DFT results

Calculations on Sc$_8$ZrP$_6$ in R$\bar{3}$, No. 148 (P = 1.5 GPa) with r²SCAN yield an elastic stiffness constant C$_{33}$ of 93.13 GPa, an elastic stiffness constant C$_{44}$ of 62.53 GPa, a Poisson's ratio (Hill) of 0.246, a longitudinal acoustic velocity (polycrystalline average) of 6.421 km s⁻¹, a v$_t$ (polycrystal) of 3.728 km s⁻¹ and a θ$_D$ from elastic constants of 451.9 K.
Calculations on VNb$_2$WSe$_8$ in Pmm2, No. 25 with r²SCAN+rVV10 yield a computed E$_{gap}$ of 0.00 eV.
Calculations on TaNb$_3$Ni$_8$ in P3m1, No. 156 (under biaxial strain of +1% in the (10$\bar{1}$0) plane) with PET-OMAD-S (machine-learned potential) yield an average volume per atom of 12.6 Å3/atom.
With GFN1-xTB (tight binding), we obtain for Ag$_8$Al in I4/mmm, No. 139 (remark: without LO-TO splitting) an ω$_{max}$(Γ) of 164 cm-1.
Calculations on Lu2Hf2O7 in C2/m with MACE-MPA-0 (machine-learned potential) yield an incompressibility of 122 GPa.
Calculations on CsRbCu$_4$As$_2$ in Pmm2, No. 25 with WC yield a formation energy from the elements of -0.11 eV atom⁻¹.
Calculations on Fe2P-type Pd$_2$Si with SevenNet-0 (machine-learned potential) yield an average volume per atom of 14.6 Å3/atom. In the lab, it shows a volume of 13.94 Å³/atom (diffraction).
With r²SCAN+D3(BJ), we obtain for V4SSe6Te in Cm a theoretical density of 5.592 g/cm^3, a mean nearest-neighbor separation of 2.470 Å, a lattice parameter along the a axis of 26.35 Å, a unit-cell parameter b of 3.339 Å, a c-axis length of 5.786 Å and a β (conventional cell) of 102.4 °.
Calculations on Mo$_2$FePt$_9$ in P4/mmm, No. 123 with GGA-PBEsol (remark: doubtful) yield an average volume per atom of 14.8 Å3/atom.
Calculations on Mg$_3$LaZr$_2$ in P4/mmm, No. 123 with r²SCAN yield a N(E) within ~0.2 eV of E$_F$ of 1.040 states/eV per atom.
With r²SCAN, we obtain for ZrMnZn$_3$Hg in R3m, No. 160 (+0.8% [0001] uniaxial strain) (remark: doubtful) an average volume per atom of 16.8 Å3/atom.
With r²SCAN, we obtain for ThSi2-type YSi$_2$ (under biaxial strain of +1.2% in the (001) plane) a lattice parameter along the a axis of 4.025 Å, a c-axis length of 14.29 Å, a theoretical density of 4.163 g/cm^3, a mean nearest-neighbor separation of 2.590 Å, a min. Si–1NN distance of 2.343 Å and a distance from silicon to the furthest atom in its first coordination sphere of 2.371 Å. Experiment gives unstrained YSi2 (alpha-ThSi2 type, I41/amd) a = 4.04, c = 13.42 Å. Experiment gives unstrained YSi2 (tetragonal, I41/amd) a density of 4.39 g/cm³ (theoretical density).